Simulation summary

| Formula | Space group | Case | Method | Remark | Result | lab value |
|---|---|---|---|---|---|---|
| EuIrGe3 | I4mm | - | DFT (PBEsol) | - | volume 19 Å³ per atom | - |
| AgBiSeTe | R3m | (11-20) biaxial strain, ε = +2.4% | DFT (PBE) | - | hole mass (harmonic mean over directions) 0.279 m_e | - |
| rutile SnO2 | P42/mnm | - | DFT (PBEsol) | - | volume 12 Å³ per atom | volume 11.91 Å³/atom (diffraction) |
| Be2CoCr | Fm-3m | - | MACE-MPA-0 (machine-learned potential) | - | bulk modulus 170 GPa | - |
| CHfW | P3m1 | - | DFT (PBEsol) | without LO-TO splitting | highest zone-center phonon 660 cm⁻¹ | - |
| CeMg | Pm-3m | ε_[001] = +0.8%, uniaxial | DFT (PBEsol) | - | volume 27 Å³ per atom | unstrained CeMg (Pm-3m): volume 29.61 Å³/atom (diffraction) |
| Al3NdNiPd | P63/mmc | (0001) biaxial strain, ε = -1.5% | SevenNet-0 (machine-learned potential) | - | volume 17 Å³ per atom | - |
| Ag7In3 | P3m1 | -2.25% biaxial strain in the (0001) plane | PBE+D3(BJ) | - | density of states within about 0.2 eV of the Fermi level 0.319 states/eV per atom; mean in-plane stress, positive in tension -3.744 GPa | - |
| SnSi3 | P21/m | on the lattice of GeSi3 | DFT (r2SCAN) | without LO-TO splitting | highest zone-center phonon 551 cm⁻¹ | - |
| HgLi3 | Fm-3m | - | DFT (PBEsol) | - | elastic constant C44 24.16 GPa; Poisson's ratio (Hill average) 0.335 | - |
| CaLaMoO6Tl | F-43m | - | DFT (PBE) | - | formation energy -2.2 eV per atom | - |
| CoFe2Ni | Pmm2 | +3.6% shear deformation between [001] and [010] | DFT (PBE) | - | magnetic moment 1.7 μB per atom | - |
| SnMgSiGeN4 | Cm | +1% biaxial strain in the (001) plane | DFT (LDA) | doubtful | hole mass (harmonic mean over directions) 0.636 m_e | - |
| C2Co6MgTi | P4/mmm | ε_[100] = +2%, uniaxial | DFT (PBEsol) | - | energy relative to the unstrained cell 4.777 meV/atom; uniaxial stress, positive in tension 7.331 GPa | - |
| Br6Cs2Se | Fm-3m | ε_[111] = -2.4%, uniaxial | MACE-MPA-0+D3(BJ) (machine-learned potential) | - | volume 35 Å³ per atom | - |
| KMoS2 | P-1 | -2% uniaxial strain along [100] | HSE03 | - | calculated smallest direct gap 1.344 eV | - |